Computed values

DFT (PBE) run on ordered In0.5Ga0.5P0.5As0.5 [Pmm2], biaxially strained by +1.5% in the (001) plane finished: minimum optical phonon frequency ω_min at the Γ point (imaginary modes negative) = 65.86 cm⁻¹
DFT (LDA) run on spinel CuRh2S4 [Fd-3m] (remark: doubtful) finished: density of electronic states g(E) within roughly 0.4 eV on either side of the Fermi level = 0.465 states/eV per atom
DFT (PBEsol) run on TiNiSi2 [Pmn21] finished: density of electronic states g(E) within roughly 0.2 eV on either side of the Fermi level = 0.369 states/eV per atom
LDA (VWN)+SOC run on LaIrIn5 [P4/mmm], -0.8% biaxial strain in the (001) plane finished: density of electronic states g(E) within roughly 0.2 eV on either side of the Fermi level = 0.332 states/eV per atom
HSE06@PBE run on GaS (gallium(II) sulfide) [R-3m], uniaxial strain ε = -3% along [1-100] finished: calculated bandgap = 2.21 eV; vs expt.: GaS (3-layer polytype, R-3m): band gap 2.55 eV (film, room-temperature photoluminescence)
DFT (PBEsol) run on Co [Fm-3m] finished: density of electronic states g(E) within roughly 0.2 eV on either side of the Fermi level = 1.144 states/eV per atom, mean Fermi velocity ⟨vF⟩ = 3.740 10⁵ m/s, spin polarization near the Fermi level = -73.55 %, Voigt–Reuss–Hill shear modulus = 115.5 GPa, Young's modulus (Voigt–Reuss–Hill average) = 299.1 GPa, c11 = 333.8 GPa; vs expt.: Young's modulus 199.7 GPa (β (fcc), 298 K), C11 225 GPa (298 K); Co (P63/mmc): shear modulus 76.532 GPa
PET-OMat-S (machine-learned potential) run on ordered NiGe0.5Si0.5 [Pmn21] finished: average volume per atom = 12.9 A^3/atom
PBE+U run on Eu4OCl6 [P63mc] finished: maximum spin magnetic moment on a single atom = 6.740 μB
DFT (PBE) run on low quartz (silica) finished: lattice parameter along the a axis = 5.029 Å, unit-cell parameter c = 5.518 Å, ρ_calc = 2.476 g/cm^3, mean nearest-neighbour distance = 1.625 Å, distance from silicon to the closest atom in its first coordination shell = 1.625 Å, longest Si–X distance (X = first-shell neighbor) = 1.628 Å; vs expt.: a = 4.914, c = 5.405 Å (α-quartz), density 2.66 g/cm³ (quartz, amethyst variety)
rVV10 run on BiSb3Se3Te3 [R3m], uniaxial strain ε = +1.6% along [100] (remark: doubtful: the gap is so narrow that the bands may be crossed or inverted) finished: calculated Eg (direct) = 0.136 eV
PET-OMAD-S (machine-learned potential) run on Pb3Hf3N8 [Imm2] finished: average volume per atom = 14.2 A^3/atom
DFT (LDA) run on tetragonal zircon BiVO4 [I41/amd], +2.4% uniaxial strain along [110], other dimensions held finished: hole effective mass (harmonic mean over directions) = 0.836 m_0, E_strain = 3.322 meV atom⁻¹, axial stress under uniaxial loading (tensile positive) = 3.084 GPa
PET-OMat-S (machine-learned potential) run on BaSrMn2O6 [Fm-3m] (remark: not the ground state) finished: average volume per atom = 12.3 A^3/atom
DFT (PBEsol) run on Bi2TiAlO6 [Fm-3m] (remark: doubtful) finished: density of electronic states g(E) within roughly 0.2 eV on either side of the Fermi level = 0.317 states/eV per atom
PW91 run on FeCoPt3Ni3 [Pmm2] finished: density of electronic states g(E) within roughly 0.2 eV on either side of the Fermi level = 1.211 states/eV per atom, spin polarization near the Fermi level = -68.93 %, maximum spin magnetic moment on a single atom = 3.077 μB
DFT (LDA) run on Cs2Mg3N2Se [P6/mmm] finished: calculated bandgap = 0.18 eV